Computed values

Co [Fm-3m, no. 225] by WC -> electronic DOS in a window of about ±0.2 eV centered on the Fermi energy 1.188 states/eV per atom, average electron speed at the Fermi level 3.685 10⁵ m/s, spin polarization near E_F -73.52 %, largest on-site spin moment 1.671 μB; vs observed: Co (cubic close-packed (fcc), nanocrystalline, Fm-3m): ordered moment = 1.8 μB (film, 21.6 nm, for Co, 300 K, SQUID magnetometry)
In2GaPAs2 [P3m1, no. 156] by DFT (PBE) -> cell volume per atom 27 Å³/atom
hcp Cu [P63/mmc], +0.75% biaxial strain in the (10-10) plane by GFN1-xTB (tight binding) -> energy relative to the unstrained structure 0.570 meV per atom, mean in-plane stress σ_∥ (positive = tensile) 0.664 GPa
ordered Ge0.25Si0.75 [Fmm2, no. 42], -1.5% uniaxial strain along [001] by DFT (PBEsol) (remark: without LO-TO splitting) -> highest Γ-point phonon frequency 502 cm-1; vs observed: Ge0.25Si0.75 (diamond-type random alloy, Fd-3m): highest zone-centre phonon = 502 cm⁻¹ (film, 300 K, Raman scattering)
SiC [P6_3/mmc, no. 194], +2% uniaxial strain along [11-20] by DFT (PBE) (remark: without LO-TO splitting) -> highest Γ-point phonon frequency 757 cm-1; vs observed: unstrained SiC (3-layer polytype, F-43m): highest zone-centre phonon = 795 cm⁻¹ (Raman)
Ti2AgIn [P4mm], +2% uniaxial strain along [100] by DFT (PBEsol) -> electronic DOS in a window of about ±0.2 eV centered on the Fermi energy 0.873 states/eV per atom, average electron speed at the Fermi level 2.908 10⁵ m/s
GeSi3O8 [Immm], +1.5% biaxial strain in the (010) plane by r2SCAN meta-GGA -> electron effective mass m* 0.42 m₀
CaZnO2 [P3m1, no. 156] by MACE-MPA-0 (machine-learned potential) -> elastic modulus C44 23.40 GPa, Poisson's ratio (Hill) 0.385, polycrystalline longitudinal sound velocity 5.577 km/s, polycrystalline shear wave velocity 2.416 km/s, θ_D from the mean sound velocity 328.3 K
Ru9Rh [P-6m2, no. 187], -1% biaxial strain in the (0001) plane by GFN1-xTB (tight binding) -> energy relative to the unstrained structure 4.358 meV per atom, mean in-plane stress σ_∥ (positive = tensile) -4.999 GPa
Ru4GeSi3 [R3], -1% biaxial strain in the (0001) plane by DFT (PBEsol) -> cell volume per atom 13 Å³/atom
Ta2O5 [Cmmm, no. 65], +0.75% biaxial strain in the (001) plane by DFT (PBE) -> energy relative to the unstrained structure 2.458 meV per atom, mean in-plane stress σ_∥ (positive = tensile) 4.009 GPa
MoSeTe [P-3m1, no. 164] by PBE+D3(BJ) -> theoretical band gap 0.3 eV
AlInO3 [R3c, no. 161] by HSE06@PBE -> theoretical lowest direct bandgap 4.278 eV
NiH [Fm-3m] by DFT (PBEsol) -> unit-cell edge length a 3.669 Å, ρ 8.029 g/cm³, mean NN distance 1.834 Å; vs observed: a = 3.732 Å (powder, 100 K, X-ray diffraction)
Zr6FeTe2 [P-62m, no. 189], +0.75% shear strain between [0001] and [11-20] by SevenNet-l3i5 (machine-learned potential) -> energy relative to the unstrained structure 0.164 meV per atom, shear stress 0.328 GPa
Zr2TaMoC4 [C2/m, no. 12], +3% biaxial strain in the (100) plane, other dimensions held by r2SCAN meta-GGA -> theoretical band gap 0.0 eV
Ca3TiCAs2 [P-6m2, no. 187] by DFT (PBE) -> electronic DOS in a window of about ±0.4 eV centered on the Fermi energy 0.605 states/eV per atom, largest on-site spin moment 0.565 μB
Ni2Zn2Nb2O9 [P-3c1] by PBE+U -> ΔE_f -2.2 eV/atom
Zr3Mn3Bi2 [R32, no. 155] by SevenNet-0 (machine-learned potential) -> lowest zone-centre optic mode frequency (negative when imaginary) 67.37 cm-1
wurtzite InP [P63mc], -2% biaxial strain in the (0001) plane by PBE+D3(BJ) -> energy relative to the unstrained structure 9.031 meV per atom, mean in-plane stress σ_∥ (positive = tensile) -2.863 GPa
monoclinic HfO2 [P21/c], -0.5% biaxial strain in the (100) plane by GW (G0W0@PBE) -> theoretical band gap 5.5 eV; vs observed: unstrained HfO2 (monoclinic, P21/c): band gap = 6.0 eV (approximate)
Pb2Bi2Te5 [Cm, no. 8] by PET-MAD-S 1.6 (machine-learned potential) (remark: without LO-TO splitting) -> highest Γ-point phonon frequency 118 cm-1
NaTi2CAs [P4mm, no. 99] by MACE-MPA-0 (machine-learned potential) -> lowest zone-centre optic mode frequency (negative when imaginary) 112.8 cm-1
Pb3SnSTe3 [P4/mmm, no. 123] by SevenNet-l3i5 (machine-learned potential) -> elastic modulus C44 11.27 GPa, Poisson's ratio (Hill) 0.276, polycrystalline longitudinal sound velocity 3.007 km/s, polycrystalline shear wave velocity 1.672 km/s, θ_D from the mean sound velocity 173.2 K
TiMo2NiSi4 [Pm], -3% uniaxial strain along [100] by DFT (PBE) -> unit-cell edge length a 4.624 Å, lattice parameter b 4.390 Å, lattice parameter c 5.426 Å, ρ 6.233 g/cm³, mean NN distance 2.413 Å, shortest bond length from Ni to its first coordination sphere 2.290 Å
Ba2ZrSnO6 [P4/mmm, no. 123], -2% uniaxial strain along [001] by HSE06@PBE -> theoretical band gap 4.2 eV; vs observed: unstrained BaZr0.5Sn0.5O3 (alloy, Pm-3m): band gap = 4.2 eV (UV-vis diffuse reflectance at room temperature)
RbGaCuN2 [P-4m2, no. 115], +1% uniaxial strain along [001] by DFT-LDA (remark: doubtful) -> strain averaged over the two transverse directions -0.302 %
Al4AsN3 [P-43m, no. 215] by r2SCAN meta-GGA -> cell volume per atom 13 Å³/atom
In2Ga5P7 [R3m] by PET-OMAD-S+D3(BJ) (machine-learned potential) -> ΔE_f -0.3 eV/atom
PdCrO2 [C2/m, no. 12], -0.75% biaxial strain in the (010) plane by MACE-MPA-0 (machine-learned potential) -> cell volume per atom 12 Å³/atom
MgC12, sheet by DFT (PBEsol) (remark: doubtful: differences from other cells or methods may come from unequal k-meshes, smearings or other settings; without LO-TO splitting) -> highest Γ-point phonon frequency 1567 cm-1
MnPdF4 [Cmmm, no. 65], spins ferromagnetic by DFT (PBEsol) -> cell volume per atom 13 Å³/atom